Calculated properties

| crystal | space group | system | experiment | theory | remark | result |
|---|---|---|---|---|---|---|
| intermetallic Ag2NiSn | Pm, no. 6 | ε_biax = +1.2% in the (001) plane | - | DFT (PBE) | - | V/N 17.7 A^3/atom |
| ordered Hg0.5Zn0.5Te | P-4m2, no. 115 | - | - | DFT-LDA | - | lowest q = 0 optical phonon frequency ν_opt (minus sign if imaginary) 32.42 cm^-1 |
| Cs2TiCl6 | Fm-3m | +2.25% shear strain between [110] and [001] | - | DFT (PBEsol) | - | ⟨dNN⟩ 2.615 Å; minimum first-shell coordination distance d_min of Cl 2.340 Å; maximum first-shell bond length around chlorine 2.340 Å |
| HfTiO2 | P321 | - | - | DFT (PBEsol) | - | E_f -2.75 eV atom⁻¹ |
| intermetallic MnFeNi2 | Pmm2, no. 25 | -1.2% [100] uniaxial strain | - | SCAN | doubtful: the result may owe much to the strain of another method's geometry | net magnetization 1.86 μB/atom |
| anatase TiO2 | I41/amd, no. 141 | ε_biax = +2% in the (001) plane | unstrained TiO2 (I41/amd): volume 11.36 Å³/atom (diffraction) | PET-OMat-S (machine-learned potential) | - | V/N 11.9 A^3/atom |
| LiLaSnP2 (lithium lanthanum tin phosphide) | Pmmm, no. 47 | - | - | DFT (PBE) | - | E_f -0.76 eV atom⁻¹ |
| ZnSiN2 | R3m, no. 160 | (10-10) plane strained biaxially by +3%, remaining dimensions unchanged | - | hybrid DFT (HSE06) | - | theoretical lowest direct bandgap 1.613 eV |
| AlInGa4As6 (aluminum indium gallium arsenide) | Cm, no. 8 | ε_biax = +2.4% in the (001) plane | - | DFT (PBEsol) | - | strain energy per atom 12.07 meV per atom; average of the two in-plane principal stresses (tension taken as positive) 3.268 GPa |
| Sn3PtSe8 (tin platinum selenide) | P-3m1, no. 164 | ε_biax = +2% in the (0001) plane | - | rev-vdW-DF2 | - | strain energy per atom 6.648 meV per atom; average of the two in-plane principal stresses (tension taken as positive) 2.107 GPa |
| NaCuO (sodium copper oxide) | I4/mmm, no. 139 | ε_biax = -1% in the (001) plane | unstrained NaCuO (I4/mmm): volume 15.27 Å³/atom (diffraction) | MACE-MPA-0 (machine-learned potential) | - | V/N 15.5 A^3/atom |
| InGaNSb | P3m1, no. 156 | - | - | DFT (PBE) | - | E_f 0.08 eV atom⁻¹ |
| cubic Ag2O | Pn-3m, no. 224 | - | - | DFT (PBEsol) | - | elastic stiffness constant C11 88.93 GPa; elastic stiffness constant C12 87.00 GPa; elastic stiffness constant C44 -2.20 GPa |
| VMn7C2 (vanadium manganese carbide) | P4/mmm, no. 123 | - | - | MACE-MPA-0 (machine-learned potential) | - | E_f -0.06 eV atom⁻¹ |
| ordered Ge0.25Si0.75O2 | P2/m, no. 10 | - | - | CHGNet 0.3.0 (machine-learned potential) | - | V/N 8.5 A^3/atom |
| MgPdF4 | Cmmm | +1% biaxial strain in the (010) plane | - | DFT (PBE) | - | V/N 13.0 A^3/atom |
| HfN (hafnium nitride) | P63/mmc, no. 194 | - | - | DFT (PBEsol) | without LO-TO splitting | highest optical phonon frequency at Γ 668 cm^-1 |
| ordered In0.75Al0.25P | I-42m, no. 121 | using the In3AlSe4 cell parameters | - | DFT (PBEsol) | - | ⟨dNN⟩ 2.660 Å; ⟨d⟩ from the P site to its 2 NNs 2.552 Å |
| RbLiMgF4 | P4/mmm | at 4 GPa | - | DFT (PBEsol) | - | dilatation ΔV/V -8.460 % |
| Sr5Fe2WO10 (strontium iron tungsten oxide) | I4/mmm, no. 139 | - | - | PBE+U | - | E_f -2.45 eV atom⁻¹ |
| WTiC (tungsten titanium carbide) | Pna21, no. 33 | ε_biax = +1.5% in the (001) plane | - | DFT (PBE) | - | electronic DOS in a window of about ±0.4 eV centered on the Fermi energy 0.457 states/eV per atom; strain energy per atom 8.144 meV per atom; average of the two in-plane principal stresses (tension taken as positive) 6.885 GPa |
| ordered Ga0.6Al0.4Sb | R3m, no. 160 | - | - | DFT (PBEsol) | - | density 5.029 g cm⁻³; ⟨dNN⟩ 2.651 Å; length of lattice vector a 4.336 Å; c 53.05 Å; ⟨d⟩ from the Sb site to its 4 NNs 2.654 Å |
| PdSeS | P21/c, no. 14 | ε_biax = -0.8% in the (010) plane | - | DFT (PBEsol) | - | strain energy per atom 1.315 meV per atom; average of the two in-plane principal stresses (tension taken as positive) -1.323 GPa |
| ordered Hf0.5Zr0.5O2 | Cmmm, no. 65 | - | - | DFT (r2SCAN) | - | theoretical lowest direct bandgap 4.141 eV |
| NaCoCl3 (sodium cobalt chloride) | Cmcm, no. 63 | ε_biax = +1.6% in the (001) plane | - | DFT (PBEsol) | - | theoretical bandgap energy 0.00 eV |
| InGa3As3Bi | Amm2 | - | - | DFT (PBEsol) | - | V/N 26.1 A^3/atom |
| Tl3PBr6 | Fm-3m, no. 225 | external pressure of 1 GPa | - | DFT (PBE) | - | V/N 34.3 A^3/atom |
| TaMoC2 | R-3m | - | - | RPBE | - | electronic DOS in a window of about ±0.2 eV centered on the Fermi energy 0.438 states/eV per atom; mean Fermi speed 5.842 10⁵ m/s |
| Zn2Sn2GeO8 | C2/m, no. 12 | - | - | DFT (r2SCAN) | - | E_f -1.74 eV atom⁻¹ |
| LiBi8InTe14 (lithium bismuth indium telluride) | P2/m, no. 10 | -3% [010] uniaxial strain | - | PET-OMat-S+D3(BJ) (machine-learned potential) | - | strain energy per atom 3.753 meV per atom; σ_uniaxial (tensile > 0) -1.288 GPa |
| intermetallic Co2Ni5Al7 | P2/m, no. 10 | ε_biax = +1.2% in the (010) plane | - | DFT-LDA | - | maximum first-shell bond length around aluminum 2.913 Å; lattice strain perpendicular to the (010) planes -1.299 % |
| NbMoN2 (niobium molybdenum nitride) | P-3m1, no. 164 | ε_biax = +2% in the (0001) plane | - | DFT (r2SCAN) | - | length of lattice vector a 2.946 Å; c 5.701 Å; density 8.406 g cm⁻³; ⟨dNN⟩ 2.212 Å; minimum first-shell coordination distance d_min of N 2.205 Å; maximum first-shell bond length around nitrogen 2.233 Å |